- Bi2Sb2SeTe5 in Pm, nanosheet, 1 layer thick: PET-OMAD-S (machine-learned potential) (remark: doubtful: it includes the strain energy of another functional's geometry) energy of formation -0.2 eV/atom
- Cr2MnS4 in Fd-3m: PBEsol lattice constant a 9.859 Å; vs expt.: a = 10.11 Å (spinel)
- Mo12IrRhNi2 in Fm-3: PBE density of states within about 0.4 eV of the Fermi level 1.150 states/eV per atom, energy of mixing from Mo6IrNi and Mo6RhNi in the Pm-3 structure -0.520 meV/atom
- LiGaTe2 in R3m, (11-20) surface, 8.7 Å film: optB86b-vdW electron affinity 4.4 eV
- TiSnS4 in C2/m, sheet, 1 layer: PBE+D3(BJ) electron affinity 6.3 eV
- ordered In0.5Al0.5N in P3m1, neutral vacancy on the indium sublattice (site 1 of 3), supercell of 36 atoms: LDA (remark: doubtful: the moment doesn't fit the electron count, so bands are partly filled on this k-mesh) net spin moment of the cell 2.703 μB, largest spin moment on one atom 0.870 μB
- Ga2Al3InAs6 in P3m1: PET-MAD-S 1.6+D3(BJ) (machine-learned potential) volume 23 Å³/atom
- δ′-NbN: WC density of states within about 0.2 eV of the Fermi level 0.315 states/eV per atom, mean Fermi velocity 4.098 10⁵ m/s
- SnBaF4 in P4/nmm: PET-MAD-S 1.6+D3(BJ) (machine-learned potential) volume 17 Å³/atom
- (11-20)-oriented ordered Ta0.5Nb0.5C surface in P-6m2, slab thickness = 7.6 Å: PBE (remark: doubtful: it includes the strain energy of another functional's geometry) surface energy 2.6 J/m2
- (010)-oriented Ta3CN2 surface in Amm2, slab thickness = 13.5 Å: r2SCAN mean distance to the nearest neighbour 2.054 Å, distance between the film's outermost nuclei 12.70 Å, shortest distance between two atoms 1.956 Å
- beta-tin Si in I41/amd: PBE volume 15 Å³/atom; vs expt.: Si (Fd-3m): volume 20.02 Å³/atom (298 K, diffraction)
- scheelite-type ZrGeO4: HSE06@PBE calculated band gap 6.0 eV
- (0001)-oriented hexagonal WSi2 surface, slab thickness = 6.6 Å: PBE surface energy 2.0 J/m2
- α-PbO2-type GeO2 in Pbcn: rigid-ion Morse (force field) volume 9 Å³/atom; vs expt.: GeO2 (P42/mnm): volume 9.21 Å³/atom (diffraction)
- (010)-oriented Mo3Ta2 surface in Fmmm, slab thickness = 9.2 Å: LDA (VWN) (remark: doubtful) density of states within about 0.2 eV of the Fermi level 0.768 states/eV per atom